crystal & space group & system & experiment & theory & remark & result \\
\hline
orthorhombic SnSi$_2$O$_6$ & C222 & uniaxially strained by +2.4% along [010] & - & PBEsol & - & longest center-to-vertex distance in the Si coordination polyhedron 1.625 Å; mean transverse normal strain -0.802 % \\
NiAgIn & P63/mmc & - & - & PBE & - & E$_{form}$ 0.14 eV atom⁻¹ \\
Lu4PtAuAg2 & R-3m & - & - & PBE+SOC & - & mean density of states in a window of roughly ±0.2 eV centred on E$_F$ 0.531 states/eV per atom \\
trigonal Pt$_3$S$_2$Se$_4$ & P$\bar{3}$m1 & - & - & LDA & doubtful: it includes the strain energy of another functional's geometry & E$_{form}$ -0.44 eV atom⁻¹ \\
Zn2SnGeO6 & R3 & +1.5% biaxial strain in the (0001) plane & - & r²SCAN & - & orientationally averaged effective hole mass (harmonic average) 3.732 m_e \\
tetragonal Ga$_2$S$_2$Te & I4$_1$md & +2.4% biaxial strain parallel to (001) & - & SevenNet-l3i5 (machine-learned potential) & - & energy relative to the unstrained structure 4.808 meV/atom; direction-averaged in-plane stress σ$_{ip}$ (positive for tension) 1.149 GPa \\
NiCl2 & - & sheet, +1.2% biaxial strain in its plane & - & PBEsol & - & lowest ω$_{opt}$(Γ) (< 0 if imaginary) 171.9 cm⁻¹ \\
Ta2Nb3VN6 & P3m1 & P3m1 order with 0% unlike pairs & - & r²SCAN & - & mean density of states in a window of roughly ±0.4 eV centred on E$_F$ 0.113 states/eV per atom; ΔE relative to the P3m1 ordered structure (10% unlike pairs) 1.350 meV/atom \\
rhombohedral Cu$_3$TeS$_3$Cl & R3m & - & - & PBEsol & - & orientationally averaged effective hole mass (harmonic average) 0.842 m_e \\
2H-WSe2 & P63/mmc & -1.5% biaxial strain in the (0001) plane & - & PBE+D3(BJ) & - & energy relative to the unstrained structure 6.864 meV/atom; direction-averaged in-plane stress σ$_{ip}$ (positive for tension) -3.715 GPa \\
rhombohedral NaSnTeSe & R3m & under an applied pressure of 8 GPa & - & LDA (VWN) & - & mean density of states in a window of roughly ±0.2 eV centred on E$_F$ 0.332 states/eV per atom; average Fermi velocity 5.766 10⁵ m/s \\
zinc-blende InP & F-43m & +1.5% uniaxial strain along [110] & unstrained InP (zincblende, F-43m): band gap 1.34 eV (298 K, direct) & HSE06@PBE & - & calculated bandgap energy 1.15 eV \\
Nb2MoReS8 & Pmm2 & - & - & PBE+D3(BJ) & - & mean density of states in a window of roughly ±0.4 eV centred on E$_F$ 0.246 states/eV per atom \\
rhombohedral ScSbSe$_2$Te & R3m & - & - & LDA & - & E$_{form}$ -0.86 eV atom⁻¹ \\
orthorhombic ordered Hf$_{0.25}$Zr$_{0.25}$Ti$_{0.5}$N & Pmmm & +0.8% biaxial strain parallel to (010) & - & PBE & - & mean density of states in a window of roughly ±0.2 eV centred on E$_F$ 0.426 states/eV per atom; energy relative to the unstrained structure 2.363 meV/atom; direction-averaged in-plane stress σ$_{ip}$ (positive for tension) 4.456 GPa \\
hexagonal AlGa$_2$N$_3$ & P6$_3$mc & - & - & r²SCAN & - & volume per atom 11.1 Å3/atom \\
orthorhombic ordered NiGe$_{0.5}$Si$_{0.5}$ & Pmc2$_1$ & +3% biaxial strain parallel to (001) & - & WC & - & volume per atom 13.0 Å3/atom \\
tetragonal GaCoFe$_2$ & P4/mmm & - & - & PBE & - & calculated bandgap energy 0.00 eV \\
Cs3Bi7Se12 & Cm & +1% uniaxial strain along [100] & - & PBEsol & - & electron effective mass 0.20 m_e \\
Mn2STe & R-3m & -2.4% uniaxial strain along [0001] & - & PBEsol & doubtful & mean density of states in a window of roughly ±0.2 eV centred on E$_F$ 0.239 states/eV per atom \\
TiSnF8 & - & sheet & - & HSEsol & - & ionization potential 12.49 eV \\
orthorhombic ordered Li$_2$Sn$_{0.5}$Si$_{0.5}$P$_2$ & Amm2 & - & - & SevenNet-l3i5 (machine-learned potential) & doubtful: it relaxed to a cell whose proportions differ from the given one's by over 8% & E$_{form}$ -0.18 eV atom⁻¹ \\
awaruite (FeNi$_3$) & - & - & ordered moment 2.97 μB (for Fe, neutron diffraction) & r2SCAN+rVV10 & - & mean density of states in a window of roughly ±0.2 eV centred on E$_F$ 0.597 states/eV per atom; average Fermi velocity 3.827 10⁵ m/s; degree of spin polarisation around E$_F$ -57.82 %; largest single-site spin moment (m$_{max}$) 3.192 μB \\
cryolite-type Na3LuF6 & P21/c & - & - & PBEsol & doubtful & orientationally averaged effective hole mass (harmonic average) 9.041 m_e \\
monoclinic Co$_4$B$_3$ & C2/c & under an applied pressure of 10 GPa & - & PBEsol & - & lattice parameter a 6.193 Å; lattice parameter b 4.795 Å; lattice parameter c 7.463 Å; ρ$_{calc}$ 8.182 g/cc; average nearest-neighbour interatomic distance 1.924 Å; shortest Co–neighbor distance in the first coordination shell 1.955 Å \\
trigonal MnLi$_2$N$_2$ & P$\bar{3}$m1 & uniaxially strained by +0.75% along [1$\bar{1}$00] & - & LAK & - & volume per atom 8.5 Å3/atom \\
zinc-blende CdS & F-43m & +1.5% biaxial strain in the (110) plane & unstrained CdS (sphalerite, F-43m): band gap 2.42 eV (298 K) & PBE0 & - & calculated bandgap energy 2.49 eV \\
hexagonal ordered W$_{0.5}$Mo$_{0.5}$S$_2$ & P$\bar{6}$m2 & uniaxially strained by -2% along [11$\bar{2}$0] & - & GFN1-xTB (tight binding) & doubtful: it relaxed to a cell whose proportions differ from the given one's by over 8%; without LO-TO splitting & maximum zone-center phonon frequency (no LO-TO splitting) 450 cm⁻¹ \\
trigonal Sn$_2$CdAu & P$\bar{3}$m1 & +1.5% biaxial strain parallel to (10$\bar{1}$0) & - & PBEsol & - & mean density of states in a window of roughly ±0.2 eV centred on E$_F$ 0.372 states/eV per atom; energy relative to the unstrained structure 2.283 meV/atom; direction-averaged in-plane stress σ$_{ip}$ (positive for tension) 1.095 GPa \\
orthorhombic ordered MgSnS$_{0.5}$Te$_{1.5}$ & Pmmm & - & - & PBEsol & - & volume per atom 26.6 Å3/atom \\
cubic ordered PbHf$_{0.5}$Ti$_{0.5}$O$_3$ & Fm$\bar{3}$m & +1.5% biaxial strain parallel to (001) & - & PBEsol & - & ρ$_{calc}$ 9.290 g/cc; average nearest-neighbour interatomic distance 2.147 Å; shortest Pb–neighbor distance in the first coordination shell 2.845 Å; longest center-to-vertex distance in the Pb coordination polyhedron 2.879 Å; strain along the (001) plane normal -0.956 % \\
trigonal Nb$_2$Zr$_4$CN$_5$ & P$\bar{3}$m1 & - & - & PBEsol & - & volume per atom 11.4 Å3/atom \\